Calculated properties

[r2SCAN] CaAuGe (space group #44): ε′(633 nm) = 14, imaginary relative permittivity (2nk) at 633 nm = 16
[r2SCAN+rVV10] CaAu2F12 (space group #115): cell volume per atom = 15.6 Å³ per atom [measured: volume = 14.15 Å³/atom (diffraction)]